compound	symmetry	system	method	remark	result	measured
BaFeGe	Pnma	-	PBE	-	largest local spin magnetic moment μ_spin 2.170 μ_B	-
MnCl2	-	sheet	r2SCAN	-	magnetic moment per atom 1.67 Bohr magnetons per atom	-
Pb4SnS4Se	R3m	-0.8% biaxial strain in the (11-20) plane	PBE	-	volume 27.0 Å³ per atom	-
Ta3NbCN3	Cm	-	PBEsol	-	near-Fermi-level density of states (DOS, window half-width ≈ 0.2 eV) 0.310 states/eV per atom	-
CdSn2O5	Cmcm	lattice fixed to that of ZnSn2O5	PBE0@PBE	-	computed Eg (direct) 3.088 eV	-
Sr2HfTiO6	P4/mmm	-	PBE	-	mass density 6.230 g/cm³; mean nearest-neighbour (NN) spacing 2.153 Å; lattice parameter a 4.059 Å; cell parameter along the c axis 8.049 Å; mean distance d_avg of the 6 nearest atoms from the Ti site 1.998 Å	-
AlB4P5	Fmm2	-	LDA	doubtful: the gap is so narrow that the bands may be inverted	effective mass of electrons 0.46 mₑ	-
NiSnSb2	R3m	-	WC	doubtful: it includes the strain energy of another functional's geometry	ΔHf 0.11 eV/atom	-
zinc blende ZnS	-	+2.4% biaxial strain parallel to (001)	Stillinger-Weber (force field)	-	volume 20.1 Å³ per atom	unstrained ZnS (F-43m): volume = 19.78 Å³/atom (diffraction)
HfTiN2	C2/m	+2.4% biaxial strain parallel to (001)	r2SCAN	-	near-Fermi-level density of states (DOS, window half-width ≈ 0.2 eV) 0.428 states/eV per atom; strain energy 20.57 meV per atom; mean in-plane normal stress in the tension-positive convention 12.47 GPa	-
NaLaTi2O6	P4/mmm	-	PBE	-	effective mass of electrons 0.61 mₑ	-
MgSnZn2O4	Cm	-	PBEsol	-	mean distance d_avg of the 4 nearest atoms from the Sn site 2.254 Å	-
LiMn2HgF7	Imma	-	r2SCAN	-	computed E_CBM − E_VBM over the mesh k-points only (may exceed the true Eg, taken as 0 if below 0.1 eV) 0.00 eV	-
ScB2N3	P63/mmc	lattice fixed to that of AlB2N3	rev-vdW-DF2	-	near-Fermi-level density of states (DOS, window half-width ≈ 0.4 eV) 0.236 states/eV per atom	-
Sn2GeSiO8	I-4	-	LDA	doubtful	harmonic mean of the directional hole effective masses 6.258 mₑ	-
Sn6Ge3Si	R3m	-	PBE	-	near-Fermi-level density of states (DOS, window half-width ≈ 0.2 eV) 0.150 states/eV per atom	-
Au2BrI	R3m	-	PBEsol	without LO-TO splitting	highest Γ-point phonon frequency 150 cm-1	-
Zr2SSe3	-	atomically thin sheet, lattice fixed to that of Mo2SSe3	PBEsol	doubtful	near-Fermi-level density of states (DOS, window half-width ≈ 0.2 eV) 0.545 states/eV per atom	-
NbMoS4	P-6m2	+3% biaxial strain parallel to (0001)	GFN1-xTB (tight binding)	-	volume 17.9 Å³ per atom	-
FePtNi2	P-6m2	-2.4% axial strain in the [1-100] direction	EAM (force field)	-	volume 11.8 Å³ per atom	-
GeSi3	P2/m	-	PET-MAD-S 1.6 (machine-learned potential)	-	volume 20.8 Å³ per atom	-
w-BN	P63mc	-	PET-OMat-S (machine-learned potential)	-	volume 6.0 Å³ per atom	BN (F-43m): volume = 5.91 Å³/atom (diffraction)
Zr4Co7Ge6	Im-3m	+2.4% biaxial strain in the (111) plane	SevenNet-0 (machine-learned potential)	-	strain energy 11.48 meV per atom; mean in-plane normal stress in the tension-positive convention 5.060 GPa	-
Na2Li2TeSe	R3m	-	r2SCAN	-	harmonic mean of the directional hole effective masses 0.675 mₑ	-